Computed values

compound, symmetry, system, theory, remark, result, experimental value
indium aluminum antimonide InAlSb2, No. 160, "+1.5% (0001) biaxial strain, out-of-plane dimension fixed", DFT (LDA), -, energy difference ΔE with respect to the unstrained lattice 5.338 meV/atom; average in-plane stress (tensile positive) 1.745 GPa, -
GaAsO4, No. 141, -, DFT (PBEsol), -, wavenumber of the lowest-lying optical phonon at the Brillouin zone centre (negative if imaginary) 38.91 cm-1; ⟨ε∞⟩ 4.490; mean long-wavelength refractive index 2.119, -
InAsO4, No. 65, -, DFT (r2SCAN), doubtful, ⟨ε∞⟩ 4.475; mean long-wavelength refractive index 2.115, -
magnesium potassium gallium sulfide Mg2KGaS4, No. 121, -, DFT (PBEsol), -, polycrystalline shear modulus in the Voigt-Reuss-Hill approximation 16.58 GPa; polycrystalline Young's modulus (Hill) 43.84 GPa; second-order elastic constant C11 103.2 GPa; second-order elastic constant C12 45.79 GPa; second-order elastic constant C13 34.79 GPa, -
Cs2SnH6, Fm-3m, -, PET-OMat-S (machine-learned potential), -, average volume per atom 21 Å3/atom, -
GeSi3C4, No. 115, "+3% uniaxial deformation along [001], cell otherwise fixed", hybrid DFT (HSE06), -, theoretical energy band gap 2.1 eV, -
Ir-Pd-Cu-Al compound IrPdCuAl, No. 216, under uniaxial strain of +0.5% in the [110] direction, DFT (PBEsol), -, average volume per atom 13 Å3/atom, -
HgNa2Br2I2, No. 1, -, TM, doubtful: it includes the strain energy of another functional's geometry, formation energy from the elements -1.1 eV/atom, -
Ag2SiS3, No. 14, -, DFT (r2SCAN), -, average volume per atom 21 Å3/atom, -
BaMgGa2Al, I-4m2, -, DFT (PBEsol), without LO-TO splitting, highest phonon wavenumber at q = 0 (without LO–TO splitting) 243 cm-1, -
GaInPSb, No. 25, under uniaxial strain of +3% in the [100] direction, SCAN0, -, theoretical min. direct gap 1.442 eV, -
PtNbS3Se, No. 156, -, hybrid DFT (HSE06), -, DOS within ~0.2 eV of EF 0.321 states/eV per atom, -
PdNiRh4La2B2, No. 139, -, DFT (PBEsol), -, DOS within ~0.2 eV of EF 0.159 states/eV per atom, -
strontium magnesium sulfide SrMgS4, No. 23, -, r²SCAN+D3(BJ)-ATM, -, average electron effective mass 0.52 mₑ, -
silver lead bromide Ag2PbBr4, No. 12, (010) in-plane biaxial strain of +0.75%, DFT (r2SCAN), doubtful: it relaxed to a cell whose proportions differ from the given one's by over 8%; without LO-TO splitting, highest phonon wavenumber at q = 0 (without LO–TO splitting) 152 cm-1, -
magnesium telluride MgTe, No. 166, under uniaxial strain of -2% in the [11-20] direction, r²SCAN+D3(BJ), -, average volume per atom 33 Å3/atom, unstrained MgTe (P63mc): volume 33.00 Å³/atom (diffraction)
MnCo2In, Fm-3m, -, PET-OMat-S (machine-learned potential), -, wavenumber of the lowest-lying optical phonon at the Brillouin zone centre (negative if imaginary) 192.2 cm-1, -
indium hafnium antimonide InHfSb, No. 129, -, PET-OMat-S (machine-learned potential), -, formation energy from the elements -0.2 eV/atom, -
GaInAlBSb3As, No. 6, -, PET-MAD-S 1.6 (machine-learned potential), -, average volume per atom 26 Å3/atom, -
Zn5SSe4, R3m, +2.4% biaxial strain in the (11-20) plane, DFT (PBEsol), without LO-TO splitting, highest phonon wavenumber at q = 0 (without LO–TO splitting) 299 cm-1, -
LaYO4, P1, "+4.5% biaxial strain in the (010) plane, other dimensions held", DFT (r2SCAN), -, low-frequency dielectric constant 21, -
AlGa5P2As4, No. 146, under uniaxial strain of +3.6% in the [1-100] direction, DFT (PBEsol), -, wavenumber of the lowest-lying optical phonon at the Brillouin zone centre (negative if imaginary) 59.94 cm-1, -
Nb-Co-Ir compound Nb4Co3Ir, No. 139, -, DFT (r2SCAN), -, DOS within ~0.4 eV of EF 0.993 states/eV per atom; highest Γ-point phonon frequency of the simulation cell 272.6 cm-1; energy relative to the composition-weighted average of NbIr and NbCo in their P4/mmm forms 16.50 meV/atom, -
XA-type CoFe2Si, -, (001) in-plane biaxial strain of +1.5%, DFT (r2SCAN), -, wavenumber of the lowest-lying optical phonon at the Brillouin zone centre (negative if imaginary) 260.8 cm-1, -
Nb-Ir-Co compound NbIrCo4, No. 216, -, DFT (PBEsol), -, wavenumber of the lowest-lying optical phonon at the Brillouin zone centre (negative if imaginary) 101.9 cm-1, -
Ti-V-Co-Sn compound TiV2Co6Sn3, No. 71, -, DFT (r2SCAN), -, total magnetic moment per atom 0.7 μB/atom, -
Ca-Eu-Zn-Ga compound CaEu2Zn2Ga, No. 107, -, DFT (PBEsol), -, total magnetic moment per atom 2.3 μB/atom, -
Ca2SbI, R-3m, on the lattice of Pb2SbI, hybrid DFT (HSE06), -, theoretical energy band gap 1.9 eV, -
Ti-Ta-Re compound TiTaRe2, No. 47, -, hybrid DFT (HSE06), -, formation energy from the elements -0.4 eV/atom, -
Mg-Ru-Pd-In compound MgRuPdIn, No. 216, (111) in-plane biaxial strain of -0.8%, PET-OMAD-S (machine-learned potential), without LO-TO splitting, highest phonon wavenumber at q = 0 (without LO–TO splitting) 286 cm-1, -
La-In-Ga compound La4In3Ga, No. 166, -, r²SCAN+SOC, -, formation energy from the elements -0.6 eV/atom, -
rubidium nickel hydride RbNiH, No. 63, -, hybrid DFT (HSE06), -, total magnetic moment per atom 0.0 μB/atom, -